PBEsol run on ZrO2 [P4_2/nmc], +1% biaxial strain in the (110) plane finished: lattice constant a = 3.597 Å, lattice constant c = 5.228 Å, density = 6.050 g/cm³, mean distance to the nearest neighbour = 2.076 Å, shortest distance from Zr to its first shell of neighbours = 2.076 Å, longest distance from Zr to its first shell of neighbours = 2.076 Å; vs measured: unstrained ZrO2 (P42/nmc): a = 3.592, c = 5.179 Å (diffraction); unstrained ZrO2 (tetragonal, P42/nmc): density 6.1 g/cm³ (theoretical density)
PBEsol run on Mo3InSe3 [P63/m], -1% biaxial strain in the (0001) plane finished: lattice constant a = 8.657 Å, lattice constant c = 4.489 Å, density = 7.290 g/cm³, mean distance to the nearest neighbour = 2.683 Å, shortest distance from Mo to its first shell of neighbours = 2.584 Å, longest distance from Mo to its first shell of neighbours = 2.715 Å; vs measured: unstrained Mo3InSe3 (P63/m): a = 8.88, c = 4.49 Å
PBEsol run on HfTi2NbSi8 [Amm2] finished: lattice constant a = 7.178 Å, lattice constant b = 3.548 Å, lattice constant c = 13.74 Å, density = 5.616 g/cm³, mean distance to the nearest neighbour = 2.509 Å
PBEsol run on orthorhombic La2Ti2O7 [Cmc2_1] finished: lattice constant a = 3.892 Å, lattice constant b = 25.43 Å, lattice constant c = 5.529 Å, density = 5.895 g/cm³, mean distance to the nearest neighbour = 1.970 Å, shortest distance from La to its first shell of neighbours = 2.399 Å; vs measured: La2Ti2O7 (monoclinic layered perovskite, P21): density 5.78 g/cm³ (theoretical density from unit cell)